DFT results

Mg<sub>3</sub>ZnS<sub>3</sub>Te (R3m); HISS (remark: doubtful); hole effective mass (harmonic mean over directions) 0.535 m₀
BaSr4N2Se2 (C2/m), on the lattice of BaSr4N2S2; r2SCAN (remark: doubtful); average ε<sub>∞</sub> 5.636; long-wavelength index of refraction (isotropic average) 2.374
VNO<sub>2</sub>F<sub>6</sub> (Cmmm); optPBE-vdW (remark: doubtful); average electron effective mass 6.72 m₀
CaB<sub>2</sub>C<sub>2</sub> (Pnnm); revTPSS; average volume per atom 11.0 Å^3/atom
In4GaAsSb4 (Imm2), -2.4% biaxial strain in the (001) plane; PBEsol; E<sub>strain</sub> 7.895 meV/atom; mean in-plane stress σ<sub>∥</sub> (positive = tensile) -1.690 GPa
layered perovskite Sr<sub>2</sub>VO<sub>4</sub>, biaxial ε<sub>∥</sub> = +2.4%, (100) plane; PBEsol (remark: without LO-TO splitting); highest Γ-point phonon frequency 592 cm^-1 [expt.: unstrained Sr2VO4 (I4/mmm): highest zone-centre phonon = 605 cm⁻¹ (polycrystal, 280 K, Lorentz fit to infrared reflectivity)]
Al<sub>4</sub>BAs<sub>5</sub> (R3m); PBEsol; average electron effective mass 0.10 m₀
TaNb5Co2 (I4/mmm); PET-OMat-S (machine-learned potential); lowest optical-branch frequency at the BZ center (negative for an imaginary mode) 59.67 cm^-1